Calculated properties

Compound & Symmetry & Functional & Volume [Å³/atom] & experimental value \\
\hline
orthorhombic Y₂CuO₄ & Cmce, #64 & r²SCAN+U & 12.6 & - \\
tetragonal Sc₂BC₂ & I4/mmm, #139 & r²SCAN & 11.8 & - \\
CsBrF4 & Immm & HSE06+D3 & 19.6 & - \\
SnNb2O6 & C2/c & r²SCAN & 13.0 & volume 12.87 Å³/atom (diffraction) \\
Cs2ZnSnTe4 & I-42m & HSE & 39.7 & - \\
tetragonal SrZr₄O₉ & P4/n, #85 & HSE & 12.4 & - \\
mikasaite (Fe₂(SO₄)₃) & - & r²SCAN+U & 12.9 & volume 12.75 Å³/atom (diffraction) \\
trigonal BaCd₂P₂ & P3̄m1, #164 & HSE & 25.7 & - \\
tetragonal MgRhSn₂ & P4₂/mnm, #136 & r²SCAN & 22.4 & - \\
monoclinic SiPN₃ & P2₁, #4 & r²SCAN & 11.2 & - \\
monoclinic Ag₂HgGeTeSe₃ & Cm, #8 & r²SCAN+rVV10 & 27.1 & - \\
BaPr2NiO5 & Immm & r²SCAN+U & 15.2 & volume 14.85 Å³/atom (diffraction) \\
orthorhombic La₃ZnSi₂ & Pnma, #62 & r²SCAN+rVV10 & 26.2 & - \\
monoclinic Ca₂LaFe₂GaO₈ & Pm, #6 & r²SCAN & 12.2 & - \\
CaZrSi2O7 & C2 & r²SCAN & 12.4 & volume 12.38 Å³/atom (diffraction) \\
Ge3Te4 & R-3m & optB86b-vdW & 27.4 & - \\